Calculated properties

formula & space group & case & method & remark & result & experiment \\
\hline
BaSrAl4S4Se4 & C222 & - & DFT (PBEsol) & - & mean electronic relative permittivity 5.134; long-wavelength refractive index (mean over directions) 2.266 & - \\
PdZnF$_4$ & I-4, #82 & - & hybrid DFT (HSE06) & doubtful: it includes the strain energy of another functional's geometry & energy of formation -1.87 eV per atom & - \\
SrMgAl$_4$ & P6/mmm, #191 & -1% uniaxial strain parallel to [11-20] & DFT (r2SCAN) & doubtful: the k-mesh, or the interpolation on it, may be too coarse & volume 22.5 Å³ per atom & - \\
Ba2HfS2Se2 & I4/mmm & - & PET-OMat-S (machine-learned potential) & - & shear modulus (Hill average) 27.02 GPa; Young's modulus (Hill average) 69.13 GPa; elastic constant C11 112.4 GPa; elastic constant C12 28.48 GPa; elastic constant C13 25.11 GPa; elastic constant C33 90.51 GPa & - \\
ScGa2AlN4 & Pmm2 & - & DFT (PBEsol) & - & volume 11.8 Å³ per atom & - \\
scheelite-type YVO4 & I41/a & +2% uniaxial strain along [001] & DFT (r2SCAN) & - & static permittivity 15.7 & unstrained YVO4 (I41/amd): static permittivity = 11.03 (polycrystal, microwave TE01δ resonator) \\
tantalum diarsenide & P-1, #2 & - & DFT (PBEsol) & - & volume 17.6 Å³ per atom & - \\
SrRh$_2$Sn$_2$ & I4/mmm, #139 & - & rev-vdW-DF2 & - & lowest optical phonon at the zone centre (negative if imaginary) 71.26 cm⁻¹ & - \\
wolframite indium orthotantalate & P2/c, #13 & +0.5% uniaxial strain parallel to [010] & hybrid DFT (HSE06) & - & computed smallest direct gap 5.542 eV & - \\
LuHf$_3$Pd$_4$ & Cm, #8 & - & hybrid DFT (HSE06) & - & density of states within about 0.4 eV of the Fermi level 0.514 states/eV per atom; energy of mixing from LuPd and HfPd in the Cmcm structure 23.24 meV/atom & - \\
ordered In$_{0.6}$Ga$_{0.4}$P$_{0.4}$Sb$_{0.6}$ & R3m, #160 & - & DFT (PBEsol) & without LO-TO splitting & top optical phonon 328 cm⁻¹ & - \\
1T-hafnium(IV) selenide & - & external pressure of 1.5 GPa & rev-vdW-DF2 & without LO-TO splitting & top optical phonon 218 cm⁻¹ & - \\
Y3Sc2InN6 & C2/m & - & DFT (PBEsol) & - & transverse speed of sound in a polycrystal 4.483 km/s; elastic Debye temperature 628.0 K & - \\
ordered InP$_{0.4}$As$_{0.4}$Sb$_{0.2}$ & Cm, #8 & - & DFT (r2SCAN) & - & mean distance from As to its 4 nearest neighbours 2.649 Å & - \\
YRu$_2$P$_2$ & I4/mmm, #139 & - & DFT (r2SCAN) & - & energy of formation -1.14 eV per atom & - \\
omega-titanium & - & +0.75% uniaxial strain parallel to [0001] & TASK & - & computed band gap 0.00 eV & unstrained Ti (hexagonal): band gap = 0 eV (a metal, no gap) \\
Zr$_3$S$_2$Se$_2$Te$_2$ & P3m1, #156 & - & rVV10 & - & energy of formation -1.28 eV per atom & - \\
Ga$_3$NPAs & Imm2, #44 & - & DFT (PBEsol) & - & elastic Debye temperature 411.6 K & - \\
zirconium orthosilicate & I4$_1$/amd, #141 & +2% (110) biaxial strain, out-of-plane dimension fixed & DFT (r2SCAN) & - & energy relative to the unstrained cell 13.42 meV/atom; mean in-plane stress, positive in tension 9.922 GPa & - \\
SbVO$_4$ & I4$_1$/amd, #141 & - & hybrid DFT (HSE06) & doubtful: it includes the strain energy of another functional's geometry & energy of formation -1.89 eV per atom & - \\
O$_5$SSeTl$_2$ & P1 & - & r2SCAN+rVV10 & - & hole mass (harmonic mean over directions) 1.318 m_e & - \\
HfMo3C4 & Cmmm & - & HISS & - & bulk modulus 359 GPa & - \\
Ti3NbMoAl3 & P4mm & - & HSE12s & - & computed band gap 0.00 eV & - \\
wurtzite cadmium(II) selenide & P6$_3$mc, #186 & biaxially strained by -0.5% in the (0001) plane & PET-OMat-S (machine-learned potential) & - & mean lattice thermal conductivity at 300 K 8.473 W/(m K); lattice thermal conductivity across the c axis at 300 K 7.874 W/(m K); lattice thermal conductivity along the c axis at 300 K 9.671 W/(m K); mean lattice thermal conductivity at 300 K with a single isotope of each element 8.657 W/(m K) & unstrained CdSe (hexagonal, point group 6mm, P63mc): thermal conductivity = 6.2 W/(m K) (single crystal, in the basal plane, 293 K), thermal conductivity = 6.9 W/(m K) (single crystal, along c, 293 K); unstrained CdSe (wurtzite, P63mc): thermal conductivity = 6.2 W/(m K) (single crystal) \\
MgZrNi$_2$ & Fm-3m, #225 & - & hybrid DFT (HSE06) & without LO-TO splitting & top optical phonon 296 cm⁻¹ & - \\
Rb2HgSiSe4 & I-42m & on the lattice of K2HgSiSe4 & hybrid DFT (HSE06) & - & mean distance to the nearest neighbour 2.614 Å; mean distance from the Rb site to its 14 nearest neighbours 3.655 Å & - \\
Ti$_2$WC$_2$ & R3m, #160 & - & optB88-vdW & - & energy of formation -0.75 eV per atom & - \\
ordered Na$_{0.25}$Li$_{0.75}$HSe & C2, #5 & - & HSEsol & - & computed band gap 3.72 eV & - \\
NbV2MoB4 & Amm2 & - & DFT (PBEsol) & - & density of states within about 0.2 eV of the Fermi level 0.387 states/eV per atom; shear modulus (Hill average) 222.5 GPa; Young's modulus (Hill average) 533.0 GPa; Poisson's ratio (Hill average) 0.198; longitudinal speed of sound in a polycrystal 9.141 km/s; transverse speed of sound in a polycrystal 5.610 km/s & - \\
ordered AuGa$_{0.5}$Al$_{0.5}$O$_2$ & Pnnm, #58 & - & PBE0 & - & computed smallest direct gap 2.216 eV & - \\
GaSc$_4$InN$_6$ & P3m1, #156 & - & DFT (r2SCAN) & - & hole mass (harmonic mean over directions) 0.516 m_e & - \\
Ag$_2$SiSe$_3$ & Cmc2$_1$, #36 & - & PET-OMat-S (machine-learned potential) & - & bulk modulus 45 GPa & - \\